Computed values

Q: What does GW (G0W0 from r2SCAN) give for the sodium silver aluminum chloride NaAg2AlCl6 (#146)?
A: The theoretical bandgap energy is 5.1 eV.

Q: What does r²SCAN give for BeCaSnSiP4 (I-4)?
A: The E_f is -0.3 eV atom⁻¹.

Task: estimate the HSE result for hexagonal perovskite Ba5Ta4O15 (-0.8% axial strain in the [1-100] direction).
Answer: wavenumber of the lowest-lying optical phonon at the Brillouin zone centre (negative if imaginary) 60.88 cm^-1

Q: What does PBEsol+SOC give for Pt7Ni intermetallic (#225) (remark: doubtful)?
A: The net magnetic moment μ is 0.2 μ_B/atom.

Task: estimate the MACE-MPA-0 (machine-learned potential) result for ScPtPdIn (F-43m) (-2.4% biaxial strain in the (111) plane) (remark: without LO-TO splitting).
Answer: highest-frequency Γ mode without LO–TO splitting 206 cm^-1

Q: What does r²SCAN give for W2Al2S7O (#44)?
A: The average distance from S to its 3 nearest neighbors is 2.419 Å.

Q: What does HSE give for K2Cu2SeTe (#187)?
A: The theoretical bandgap energy is 0.8 eV.

Task: estimate the SOGGA result for In4GaAs3Sb2 (#160).
Answer: elastic modulus C44 21.28 GPa, Poisson's ratio (Hill) 0.312, empirically predicted hardness H_V 3.375 GPa, isotropic aggregate V_P 3.804 km/s, S-wave velocity of the polycrystalline material 1.989 km/s and Debye temperature derived from elastic moduli 214.9 K

Q: What does GGA-PBEsol give for the cadmium mercury zinc selenide Cd2HgZnSe4 (#8) ((001) plane strained biaxially by +1.6%, remaining dimensions unchanged)?
A: The energy difference ΔE with respect to the unstrained lattice is 4.950 meV per atom and the average of the two in-plane principal stresses (tension taken as positive) is 1.790 GPa.

Q: What does SCAN+rVV10 give for TaRu3 intermetallic (#139)?
A: The E_f is -0.1 eV atom⁻¹.

Q: What does PBEsol+SOC give for Pd4Ni intermetallic (#139) (+2% axial strain in the [110] direction)?
A: The DOS near E_F (about ±0.2 eV) is 1.652 states/eV per atom, the maximum local spin moment is 0.863 Bohr magnetons and the maximum on-site orbital magnetic moment (absolute value) is 0.093 Bohr magnetons.

Task: estimate the HSE result for BaN2 (C2/c) (remark: without LO-TO splitting).
Answer: highest-frequency Γ mode without LO–TO splitting 1679 cm^-1

Task: estimate the GGA-PBEsol result for the calcium vanadium oxide Ca5VO6 (#12) (-1% axial strain in the [010] direction) (remark: not the ground state).
Answer: maximum local spin moment 2.241 Bohr magnetons, energy difference ΔE with respect to the unstrained lattice 0.788 meV per atom and uniaxial stress (tension positive) -1.998 GPa

Q: What does DFT-LDA give for BaLaAuGa intermetallic (#216)?
A: The DOS near E_F (about ±0.2 eV) is 0.694 states/eV per atom and the avg. Fermi velocity v_F is 5.117 10⁵ m/s.

Task: estimate the SevenNet-l3i5 (machine-learned potential) result for Ta2AgAl intermetallic (#139) (remark: without LO-TO splitting).
Answer: highest-frequency Γ mode without LO–TO splitting 252 cm^-1

Q: What does r2SCAN+D4 give for the strontium cadmium oxide Sr4CdO5 (#139)?
A: The E_f is -2.7 eV atom⁻¹.

Q: What does r²SCAN give for Zn4AsPN6 (#8) ((010) biaxial strain, ε = +1%)?
A: The longest P bond length in the first coordination shell is 1.727 Å and the strain perpendicular to the (010) plane is -0.672 %.

Q: What does HSE give for CuSi (Immm) (at 7.5 GPa)?
A: The theoretical bandgap energy is 0.0 eV.

Task: estimate the GGA-PBEsol result for Al4PAs2Sb (I-4) (remark: doubtful).
Answer: electron effective mass m* 0.28 m₀

Task: estimate the HSE06+D3(BJ) result for the tin tungsten sulfide SnWS4 (#187) (remark: without LO-TO splitting).
Answer: highest-frequency Γ mode without LO–TO splitting 432 cm^-1

Q: What does GGA-PBEsol give for ZrPdSi (F-43m)?
A: The VRH shear modulus G is 62.14 GPa, the Hill-averaged Young's modulus is 164.2 GPa, the elastic modulus C11 is 213.8 GPa, the elastic modulus C12 is 122.2 GPa and the elastic modulus C44 is 76.23 GPa.

Task: estimate the GGA-PBEsol result for the lithium yttrium palladium germanide LiYPdGe (#216) (remark: without LO-TO splitting).
Answer: highest-frequency Γ mode without LO–TO splitting 344 cm^-1

Q: What does DFT-LDA give for NaBO2 (Cc) (remark: doubtful: it includes the strain energy of another functional's geometry)?
A: The E_f is -2.5 eV atom⁻¹.
In experiments on NaBO2 (R-3c), the formation enthalpy is -977 kJ/mol (298 K).

Q: What does PET-MAD-S 1.6 (machine-learned potential) give for silver aluminium selenide (#115)?
A: The volume is 25 Å^3/atom.
Experiment gives AgAlSe2 (I-42d) a volume of 23.83 Å³/atom (diffraction).